Simulation summary

| crystal | symmetry | case | functional | remark | result | measured |
|---|---|---|---|---|---|---|
| SnAu₄Sc | No. 191 | - | DFT-r2SCAN | - | energy of formation -0.4 eV/atom | - |
| Au₂CdF₈ | No. 12 | at the lattice parameters of MgAu₂F₈ | rVV10 | - | calculated band gap 1.5 eV | - |
| 3R-GaAgO₂ | - | under +4.5% shear between [1-100] and [11-20] | rMS-RPBEl | - | energy relative to the unstrained cell 4.896 meV/atom; shear stress 2.992 GPa | - |
| RhNiY | No. 187 | - | DFT-PBEsol | - | density 7.826 g/cm³; mean distance to the nearest neighbour 2.562 Å; lattice constant a 4.065 Å; lattice constant c 3.715 Å; mean distance from the Rh site to its 3 nearest neighbours 2.347 Å | - |
| Ti2VC | P63/mmc | - | DFT-PBEsol | - | density of states within about 0.2 eV of the Fermi level 1.086 states/eV per atom | - |
| NbVMo | P3m1 | - | DFT-HSE06 | - | density of states within about 0.2 eV of the Fermi level 0.895 states/eV per atom; mean Fermi velocity 5.009 10⁵ m/s; shear modulus (Hill average) 68.97 GPa; Young's modulus (Hill average) 186.8 GPa; elastic constant C11 317.8 GPa; elastic constant C12 181.3 GPa | NbVMo (alloy, Im-3m): shear modulus = 61.1 GPa (Hill average of constants from in-situ neutron diffraction), Young's modulus = 167.9 GPa (Hill average of constants from in-situ neutron diffraction) |
| Ir₇Ti | No. 225 | -2% (001) biaxial strain | HISS+SOC | - | density of states within about 0.2 eV of the Fermi level 0.593 states/eV per atom; energy relative to the unstrained cell 25.09 meV/atom; mean in-plane stress, positive in tension -15.11 GPa | - |
| Ag₃Cs₃P₂ | No. 166 | - | PET-OMat-S (machine-learned potential) | - | shear modulus (Hill average) 3.99 GPa; Young's modulus (Hill average) 11.12 GPa; elastic constant C11 23.70 GPa; elastic constant C12 9.67 GPa; elastic constant C13 15.28 GPa; elastic constant C33 38.12 GPa | - |
| Al₃CoIr₂ | No. 164 | - | SevenNet-l3i5 (machine-learned potential) | - | energy of formation -0.9 eV/atom | - |
| Al₃NAs₂ | No. 119 | under uniaxial strain of -1.5% in the [110] direction | M06-SX | - | calculated smallest direct gap 1.055 eV | - |
| AlHgRbF₆ | No. 149 | - | DFT-r2SCAN | - | static permittivity 7 | - |
| K2NaIrH6 | Fm-3m | +0.8% biaxial strain in the (110) plane | DFT-r2SCAN | - | volume 13 Å³/atom | - |
| K₂H₂Se | No. 15 | - | DFT-HSE06 | - | calculated smallest direct gap 4.455 eV | - |
| Al₃CuLu₂ | No. 8 | - | rev-vdW-DF2 | - | volume 19 Å³/atom | - |
| CuBTeSe | No. 9 | - | SevenNet-l3i5 (machine-learned potential) | without LO-TO splitting | top optical phonon 550 cm-1 | - |
| Ga₂La₄N | No. 139 | - | PET-MAD-S 1.6 (machine-learned potential) | - | shear modulus (Hill average) 25.40 GPa; Young's modulus (Hill average) 65.89 GPa; elastic constant C11 93.28 GPa; elastic constant C12 18.79 GPa; elastic constant C13 38.99 GPa; elastic constant C33 117.6 GPa | - |
| MoHgO₄ | No. 15 | +2.4% (100) biaxial strain | DD-RSH-CAM | - | calculated smallest direct gap 4.930 eV | - |
| CoBa₃N₂O | No. 123 | - | SevenNet-0 (machine-learned potential) | without LO-TO splitting | top optical phonon 792 cm-1 | - |
| Ba3SrBi2In2S10 | Cm | - | PET-OMat-S+D3(BJ) (machine-learned potential) | - | volume 26 Å³/atom | - |
| MgHg4STe4 | I-4m2 | -1.5% biaxial strain in the (001) plane | DFT-r2SCAN | doubtful: the gap is so narrow that the bands may be crossed or inverted | calculated band gap 0.1 eV | - |
| SbNTe | No. 14 | +3% (001) biaxial strain | GW (G0W0 from r²SCAN) | - | calculated smallest direct gap 1.747 eV | - |
| Sn₂In₇ | No. 162 | +0.8% (11-20) biaxial strain | DFT-r2SCAN | - | lattice constant a 5.885 Å; lattice constant c 8.093 Å; density 7.175 g/cm³; mean distance to the nearest neighbour 3.324 Å; shortest distance from Sn to its first shell of neighbours 3.323 Å; longest distance from Sn to its first shell of neighbours 3.420 Å | - |
| TlTa₃ | No. 123 | pressurized to 1.5 GPa | vdW-DF3-opt1 | - | density of states within about 0.2 eV of the Fermi level 0.522 states/eV per atom; mean Fermi velocity 3.685 10⁵ m/s | - |
| KBaTi2O6 | Pmm2 | - | MACE-MPA-0 (machine-learned potential) | - | lowest optical phonon at the zone centre (negative if imaginary) 30.21 cm⁻¹ | - |